Calculated properties

Calculations on EuTlHfF7 (Cmcm) with PBE+U yield an E_f of -3.79 eV atom⁻¹.

Calculations on ilmenite AgSbO3 (R-3) with DFT-r2SCAN yield a CBM effective mass of 0.25 m0.

With PET-OMAD-S (machine-learned potential), we obtain for Na4Au2SbAs (Amm2) a volume of 23.6 Å³/atom.

Calculations on CsCl-type RbI (Pm-3m) (+2% biaxial strain in the (001) plane) with PET-MAD-S 1.6+D3(BJ) (machine-learned potential) yield a volume of 43.3 Å³/atom. In experiments on unstrained RbI (Fm-3m), the volume is 49.47 Å³/atom (diffraction).

With DFT-PBEsol, we obtain for rocksalt TiN (Fm-3m) a volume of 9.3 Å³/atom. Experiment gives TiN (Fm-3m) a volume of 9.51 Å³/atom (diffraction).

With TPSS, we obtain for In3AlP2As2 (R3m) (remark: doubtful: it includes the strain energy of another functional's geometry) an E_f of -0.26 eV atom⁻¹.

Calculations on Li2PdO2 (C2/m) with MACE-MPA-0 (machine-learned potential) yield a configurational energy (Immm ordering taken as zero) of 208.4 meV/atom.

With DFT-PBE, we obtain for SnGe2O6 (C222) a volume of 18.8 Å³/atom.

Calculations on TiSiC2 (P6_3mc) with PET-OMat-S (machine-learned potential) yield a min. optical phonon freq. at Γ (imag. as negative) of 86.71 cm^-1.

Calculations on In2Ga4PAs5 (Pm) (biaxially strained by +1.6% in the (001) plane) with DFT-PBE yield a cell parameter a of 7.298 Å, a lattice parameter b of 4.209 Å, a lattice parameter c of 10.05 Å, a theoretical density of 4.917 g/cm3, a mean nearest-neighbour distance of 2.495 Å and a shortest center-to-vertex distance in the As coordination polyhedron of 2.476 Å.

With DFT-PBEsol, we obtain for CoNiSi4 (R-3m) (-2% biaxial strain in the (10-10) plane) a strain perpendicular to the (10-10) plane of 1.712 %.

With DFT-PBEsol, we obtain for YFe4Al8 intermetallic (I4/mmm) ((001)-plane biaxial strain: +1.6%, cell clamped out of plane) (remark: doubtful) a strain energy per atom of 7.103 meV/atom.

Calculations on IrAl (R-3m) with DFT (LDA) yield a volume of 13.7 Å³/atom.

With DFT (LDA), we obtain for Sb4N3F3 (C2/m) (at 12 GPa) a volume of 13.1 Å³/atom.

Calculations on ordered GaSe0.25S0.75 (P-3m1) (P-3m1-ordered, unlike-pair fraction 0%) with PET-OMat-S+D3(BJ) (machine-learned potential) yield an E_f of -0.67 eV atom⁻¹.

With Tersoff (force field), we obtain for hexagonal diamond Si (P6_3/mmc) a shear modulus (VRH average) of 51.96 GPa, a VRH Young's modulus of 132.4 GPa, a C11 of 172.3 GPa, a C12 of 69.27 GPa, a C13 of 51.79 GPa and a C33 of 189.8 GPa. Measurements on Si (Fd-3m) find a shear modulus of 63.7 GPa (300 K, sqrt(C44(C11-C12)/2) from single-crystal constants). Measurements on Si (diamond, Fd-3m) find a Young's modulus of 160 GPa.

Calculations on MgZnO2 (R3m) with PBE0 yield a computed E_g^dir of 4.080 eV. Experiment gives MgZnO2 (alloy, P63mc) a band gap of 4.5 eV (film).

Calculations on Ca2Mg2MnO5 (calcium magnesium manganese oxide) (R-3m) with PBE+U yield a volume of 11.7 Å³/atom.

Calculations on AgYOS (Pmm2) with SevenNet-0+D3(BJ) (machine-learned potential) yield a min. optical phonon freq. at Γ (imag. as negative) of 77.27 cm^-1.

Calculations on BaSrZr2O6 (barium strontium zirconium oxide) (Pmm2) with PW91 yield a CBM effective mass of 0.59 m0.

With DFT-r2SCAN, we obtain for GaAs (gallium arsenide) (P6_3/mmc) (remark: doubtful) a near-Fermi-level density of states (DOS, window half-width ≈ 0.2 eV) of 0.082 states/eV per atom.

With DFT-r2SCAN, we obtain for AuInSn2 intermetallic (P-6m2) (remark: doubtful) a near-Fermi-level density of states (DOS, window half-width ≈ 0.2 eV) of 0.401 states/eV per atom.

With DFT-PBEsol, we obtain for LaAl2Ge2 (lanthanum aluminum germanide) (P-3m1) a cell parameter a of 4.274 Å, a lattice parameter c of 6.948 Å, a theoretical density of 5.108 g/cm3, a mean nearest-neighbour distance of 2.659 Å, a shortest center-to-vertex distance in the Al coordination polyhedron of 2.551 Å and a longest center-to-vertex distance in the Al coordination polyhedron of 2.568 Å. Experiment gives LaAl2Ge2 (P-3m1) a = 4.297, c = 7.013 Å (powder, X-ray diffraction).

Calculations on K2PtBr4 (P4/mmm) (+2.4% biaxial strain in the (001) plane, other dimensions held) with PET-OMat-S (machine-learned potential) yield a min. optical phonon freq. at Γ (imag. as negative) of 35.76 cm^-1.

Calculations on AuCu5Sn6 (P-3m1) (-1.5% biaxial strain in the (10-10) plane) with DFT-PBEsol yield a lattice parameter c of 15.00 Å, a theoretical density of 9.076 g/cm3, a mean nearest-neighbour distance of 2.576 Å, a shortest center-to-vertex distance in the Cu coordination polyhedron of 2.434 Å, a longest center-to-vertex distance in the Cu coordination polyhedron of 2.700 Å and a strain perpendicular to the (10-10) plane of 1.558 %.

With DFT-PBE, we obtain for Hf2NbN3 (P-3m1) (+3% uniaxial strain along [0001]) (remark: doubtful) a strain energy per atom of 9.759 meV/atom.

Calculations on ordered Sn0.2Si0.8C (I-4) with HSE06@PBE yield a computed bandgap of 2.50 eV.

With revTPSS, we obtain for Ru2RhPt intermetallic (P3m1) (under uniaxial strain of -2.4% in the [1-100] direction) (remark: doubtful: the k-mesh, or the interpolation on it, may be too coarse) a near-Fermi-level density of states (DOS, window half-width ≈ 0.2 eV) of 1.172 states/eV per atom.

Calculations on ordered WSi0.5Ge1.5 (Cm) with DFT-PBEsol yield a volume of 18.1 Å³/atom.

Calculations on Hf5SnN6 (hafnium tin nitride) (C2/m) (biaxially strained by +2.4% in the (010) plane) with PW91+SOC yield a near-Fermi-level density of states (DOS, window half-width ≈ 0.4 eV) of 0.293 states/eV per atom.

Calculations on ScZnGaO4 (scandium zinc gallium oxide) (R3m) with DFT-HSE06 yield a computed bandgap of 3.44 eV.

With DFT-PBEsol, we obtain for VTa intermetallic (P-3m1) an E_f of 0.36 eV atom⁻¹.